As measured, GeO2 (P42/mnm) has a = 4.396 Å (298 K, X-ray powder diffraction). vdW-DF3-opt2 gives rutile GeO2 a lattice constant a of 4.441 Å and a lattice constant c of 2.897 Å. PBE0 gives triclinic K2Au2SnS4 (P-1) (remark: it relaxed far from the starting structure) a calculated least direct gap of 4.10 eV. As measured, Y5Sn3 (P63/mcm) has a = 8.902, c = 6.536 Å (hexagonal, hP16). PBE0 gives Y5Sn3 (P63/mcm) a lattice constant a of 8.935 Å and a lattice constant c of 6.577 Å. In the lab, Ba4Ga4SnSe12 (P-421c) shows a volume of 28.69 Å³/atom (153 K, diffraction). BLYP gives Ba4Ga4SnSe12 (P-421c) a volume of 32.5 Å³ per atom. As measured, ZrC (Fm-3m) has a bulk modulus of 220 GPa (single crystal, 298 K). r2SCAN, Reuss's bound at 300 K gives rock-salt ZrC (Fm-3m) a bulk modulus of 224 GPa. When CdSiO3 (P21/c) is measured, the volume is 12.62 Å³/atom (293 K, diffraction). r2SCAN+rVV10 predicts that monoclinic CdSiO3 (P21/c) has a volume of 12.6 Å³ per atom. Experiment gives RuO2 (P42/mnm) a formation enthalpy of -313.5 kJ/mol (298.15 K, solid-electrolyte emf with measured heat capacities). MACE-MPA-0 (a learned potential that was trained on PBE), at its own relaxed structure and not DFT's gives tetragonal RuO2 (P42/mnm) a formation energy of -0.93 eV per atom. Measurements on VO (Fm-3m) find a formation enthalpy of -100 kcal/mol (298 K). RPA predicts that rock-salt VO (on the r2SCAN+U structure) (remark: from bcc V and O₂ molecules) has a formation energy of -1.99 eV per atom. rVV10 predicts that half-Heusler LiCdP (F-43m) has a formation energy of -0.47 eV per atom. PBEsol predicts that zircon-type YAsO4 (I41/amd) has a formation energy of -2.46 eV per atom. As measured, Cs2CuCl4 (tetragonal layered, I4/mmm) has a saturation moment per atom of 0.1557 μB (in the basal plane, 2 K, SQUID magnetization). BLYP gives orthorhombic Cs2CuCl4 (Pnma) (remark: in its own antiferromagnetic order) a magnetic moment of 0.00 μB per atom. When Mn3Sn (P63/mmc) is measured, the volume is 15.77 Å³/atom (diffraction). optB86b-vdW gives hexagonal Mn3Sn (P63/mmc) a volume of 13.9 Å³ per atom. revPBE+D3 gives BaV2O6·H2O (P212121) a calculated band gap of 3.12 eV. revPBE gives β-CdP2 (P43212) a static dielectric constant of 12.0. PBE0 predicts that Yb-211 (BaYb2CuO5) has a calculated band gap of 3.88 eV. When Nb5Ga3 (I4/mcm) is measured, the formation enthalpy is -212 kJ/mol (powder, high-temperature direct synthesis calorimetry). BLYP predicts that Nb5Ga3 (I4/mcm) has a formation energy of -0.23 eV per atom. Experiment gives IrGe (Pnma) a = 5.6, b = 3.494, c = 6.287 Å (295 K, powder X-ray diffraction, on the paper's own axes). r2SCAN gives orthorhombic IrGe (Pnma) a lattice constant a of 5.572 Å, a lattice constant b of 3.591 Å and a lattice constant c of 6.289 Å. r2SCAN+rVV10 gives ThCr2Si2-type BaPd2As2 (I4/mmm) a volume of 20.9 Å³ per atom. In the lab, Fe3Si (Fm-3m) shows a volume of 11.34 Å³/atom (diffraction). OFR2 gives D03 Fe3Si a volume of 10.6 Å³ per atom. As measured, Mn2VAl (Fm-3m) has a saturation moment per atom of 0.475 μB (4.2 K, magnetisation). r2SCAN+rVV10 predicts that L21 Mn2VAl has a magnetic moment of 1.04 μB per atom. In experiments on AgTe (Pnma), the volume is 25.74 Å³/atom (diffraction). r2SCAN gives empressite (AgTe) a volume of 26.8 Å³ per atom. Experiment gives ScPO4 (I41/amd) a = 6.574, c = 5.791 Å (zircon). LAK gives xenotime-type ScPO4 a lattice constant a of 6.617 Å and a lattice constant c of 5.813 Å. In experiments on I (Cmce), a = 7.159, b = 4.691, c = 9.801 Å (100 K, diffraction, on the paper's own axes). vdW-DF-cx predicts that orthorhombic I has a lattice constant a of 7.232 Å, a lattice constant b of 4.454 Å and a lattice constant c of 9.646 Å. B3LYP predicts that orthorhombic Th2Se5 (Pbcn) has a calculated band gap of 1.96 eV.